hexagonal BaInCrO4 in No. 174; PBE+U; lattice constant a: 9.974 Å; c-axis length: 3.282 Å
tetragonal CuInTe2 in No. 122, (110) plane strained biaxially by +1.5%; GGA-PBE; lattice constant a: 6.309 Å; c-axis length: 12.83 Å; mass per unit volume: 5.642 g/cm³; average distance from each atom to its closest neighbor: 2.684 Å; minimum first-shell distance around Te: 2.621 Å; largest Te–ligand distance in the first coordination shell: 2.887 Å [experiment: unstrained CuInTe2 (I-42d): a = 6.179, c = 12.36 Å; unstrained CuInTe2 (chalcopyrite, I-42d): density 6.1 g/cm³]
half-Heusler YNiSb; r²SCAN; lattice constant a: 6.332 Å; mass per unit volume: 7.049 g/cm³; average distance from each atom to its closest neighbor: 2.742 Å [experiment: a = 6.312 Å (diffraction)]
Cd2SeSO8 in Amm2, +1.6% biaxial strain in the (001) plane; GGA-PBE; lattice constant a: 7.474 Å; b lattice parameter: 5.649 Å; c-axis length: 8.406 Å; mass per unit volume: 4.341 g/cm³; average distance from each atom to its closest neighbor: 1.695 Å; minimum first-shell distance around Se: 1.661 Å
MgZn4S5 in R3m, +1.5% biaxial strain in the (0001) plane; GGA-PBE; lattice constant a: 3.941 Å; c-axis length: 47.22 Å; mass per unit volume: 3.499 g/cm³; average distance from each atom to its closest neighbor: 2.372 Å; minimum first-shell distance around S: 2.358 Å; largest S–ligand distance in the first coordination shell: 2.474 Å
cubic V4TlMn3O12 in No. 204; PBE+U; lattice constant a: 7.563 Å
TiTaC2 in Pmmn, +1.6% uniaxial strain along [100]; r²SCAN; lattice constant a: 3.162 Å; b lattice parameter: 4.397 Å; c-axis length: 6.187 Å; mass per unit volume: 9.762 g/cm³; average distance from each atom to its closest neighbor: 2.195 Å; minimum first-shell distance around Ta: 2.198 Å
tetragonal In2FeF4 in No. 139; r²SCAN; lattice constant a: 4.048 Å; c-axis length: 14.28 Å; mass per unit volume: 5.130 g/cm³; average distance from each atom to its closest neighbor: 2.277 Å